Computed values

| Compound | Symmetry | System | Method | Result | measured |
|---|---|---|---|---|---|
| ordered AlP0.5As0.5 | R3m | -1.5% uniaxial strain along [11-20] | GFN1-xTB (tight binding) | lowest q = 0 optical phonon frequency ν_opt (minus sign if imaginary) 64.35 cm⁻¹ | - |
| WZ indium(III) arsenide | - | -1.2% biaxial strain in the (11-20) plane | DFT (LDA) | cell parameter a 4.231 angstrom; lattice constant c 6.917 angstrom; D_calc 5.811 g/cm³; ⟨d_NN⟩ 2.597 angstrom; smallest first-neighbour distance of indium 2.597 angstrom; largest In–ligand distance in the first coordination shell 2.605 angstrom | unstrained InAs (F-43m): density 5.672 g/cm³ (single crystal, 293 K); unstrained InAs (wurtzite, P63mc): a = 4.274 Å |
| Co5Pd2 | C2/m | -1.5% biaxial strain in the (100) plane | DFT-PBEsol | cell volume per atom 11.5 Å^3/atom | - |
| K2Te (potassium telluride) | Fm-3m | - | DFT-PBE | cell volume per atom 46.0 Å^3/atom | volume 46.50 Å³/atom (diffraction) |
| ordered AlAs0.25Sb0.75 | I-42m | - | revPBE | hole effective mass (harmonic mean over directions) 0.196 m₀ | - |
| Ba2TiSnO6 | Pmm2 | +1.5% uniaxial strain along [001] | DFT-PBE | cell parameter a 4.089 angstrom; b-axis length 8.125 angstrom; lattice constant c 4.242 angstrom; D_calc 6.330 g/cm³; ⟨d_NN⟩ 2.153 angstrom; smallest first-neighbour distance of oxygen 1.817 angstrom | - |
| Ta5W2C7 | R-3m | +0.75% biaxial strain in the (0001) plane | PET-OMat-S (machine-learned potential) | strain energy 1.875 meV/atom; avg. in-plane stress (+ = tension) 3.760 GPa | - |
| MgMn4S6 | R-3 | -1.2% biaxial strain in the (0001) plane | DFT-PBEsol | cell parameter a 5.812 angstrom; lattice constant c 16.96 angstrom; D_calc 4.383 g/cm³; ⟨d_NN⟩ 2.354 angstrom; smallest first-neighbour distance of sulfur 2.338 angstrom; largest S–ligand distance in the first coordination shell 2.476 angstrom | - |
| CuGe2N3 | Cmc21 | -1.6% biaxial strain in the (001) plane | DFT-PBEsol | DOS near E_F (about ±0.4 eV) 0.038 states/eV per atom | - |
| ZrNbN2 | P-1 | - | SevenNet-0 (machine-learned potential) | energy relative to the ordered Pmma structure -10.16 meV/atom | - |
| Ni2AuSn | Fm-3m | - | DFT (LDA) | incompressibility 190 GPa | - |
| LiOsO3 (lithium osmate) | R-3c | +1.5% biaxial strain in the (0001) plane | PET-OMAD-S (machine-learned potential) | strain energy 3.661 meV/atom; avg. in-plane stress (+ = tension) 3.988 GPa | - |